* Ca2Zr2Ni3O8 (I4/mmm): MACE-MPA-0 (machine-learned potential) volume per atom 13 Å³ per atom
* perovskite strontium stannate (No. 62), external pressure of 2.5 GPa: GGA-PBEsol enthalpy relative to the Pm-3m phase -50.95 meV per atom
* InGaAlN3 (P3m1), +2.4% uniaxial strain along [11-20]: GGA-PBEsol calculated lowest direct bandgap 0.671 eV
* silicon diselenide (SiSe2) (No. 72), +1.5% (100) biaxial strain: PBE+D3 strain energy per atom 1.654 meV per atom, average in-plane normal stress (+ tensile, − compressive) 0.768 GPa
* Sr2ZnMoO6 (Fm-3m), at 2 GPa: GGA-PBEsol mean NN distance 2.089 Å
* palladium silicide (Pd2Si) (No. 194): PET-OMat-S (machine-learned potential) (remark: without LO-TO splitting) top zone-centre optical mode 321 cm^-1
* orthorhombic-I zirconia (No. 61): SevenNet-l3i5 (machine-learned potential) formation enthalpy -3.3 eV/atom; vs lab value: ZrO2 (phase not stated): formation enthalpy -1097 kJ/mol (298 K)
* Zn2STe (No. 160), +2.25% [0001] uniaxial strain: MACE-MPA-0 (machine-learned potential) wavenumber of the lowest-lying optical phonon at the Brillouin zone centre (negative if imaginary) 52.86 cm^-1
* BN (Fmm2), -1.2% biaxial strain in the (010) plane: rev-vdW-DF2 calculated energy band gap 3.4 eV; vs lab value: unstrained BN (phase not stated): band gap 6.0 eV (indirect)
* Ag4CuAl5 (P-6m2), -1.5% uniaxial strain along [0001]: GGA-PBEsol electronic density of states near the Fermi level (within about 0.2 eV) 0.266 states/eV per atom, uniaxial stress σ (positive in tension) -2.592 GPa
* Mg4S3Te (No. 156): PBEsol+D3 elastic stiffness constant C13 39.87 GPa, elastic stiffness constant C33 74.62 GPa, elastic stiffness constant C44 11.63 GPa, Poisson's ratio ν_H in the Hill approximation 0.376, polycrystalline longitudinal sound velocity 5.184 km/s, polycrystalline transverse sound velocity 2.311 km/s
* RhCuAl2 (No. 99), -1% (001) biaxial strain: GGA-PBE volume per atom 14 Å³ per atom
* layered Li2MnO3 (No. 12): r²SCAN calculated lowest direct bandgap 2.888 eV; vs lab value: optical gap 2.03 eV (roughly, at an unstated temperature, from the optical absorption edge)
* Ba3ZrTi2O9 (P4/mmm), +1.5% shear strain between [100] and [001]: r²SCAN (remark: doubtful) m_h* (harmonic average over directions) 1.331 m0
* PbCdTe2 (R-3m), -1.5% biaxial strain in the (0001) plane: DFT-LDA electronic density of states near the Fermi level (within about 0.2 eV) 0.158 states/eV per atom, Fermi-surface average of v_F 5.367 10⁵ m/s, strain energy per atom 3.280 meV per atom, average in-plane normal stress (+ tensile, − compressive) -1.135 GPa
* WSiC2 (No. 156): PET-OMat-S (machine-learned potential) wavenumber of the lowest-lying optical phonon at the Brillouin zone centre (negative if imaginary) 143.5 cm^-1
* Hf3Mo2N5 (R-3m): GGA-PBEsol formation enthalpy -1.3 eV/atom
* GeSb4S4 (No. 164): rev-vdW-DF2 formation enthalpy -0.3 eV/atom
* TiHfCN (No. 123), -1% (001) biaxial strain: GGA-PBE (remark: without LO-TO splitting) top zone-centre optical mode 622 cm^-1
* InGaNSb (No. 156), -1% (0001) biaxial strain: DFT-LDA electronic density of states near the Fermi level (within about 0.2 eV) 0.215 states/eV per atom, average in-plane normal stress (+ tensile, − compressive) -1.464 GPa
* B2 LuAu: AM05 formation enthalpy -0.9 eV/atom
* MoSSe (No. 164): GFN1-xTB (tight binding) (remark: doubtful: it relaxed to a cell whose proportions differ from the given one's by over 8%) volume per atom 19 Å³ per atom
* Ti3Co3Ge2Si (No. 189), +1% (0001) biaxial strain, out-of-plane dimension fixed: DFT-LDA total magnetic moment per atom 0.1 Bohr magnetons per atom
* SiGe (No. 194): GFN1-xTB (tight binding) electronic density of states near the Fermi level (within about 0.2 eV) 0.495 states/eV per atom, Fermi-surface average of v_F 6.307 10⁵ m/s, energy per atom referenced to the I-4m2 structure 387.9 meV per atom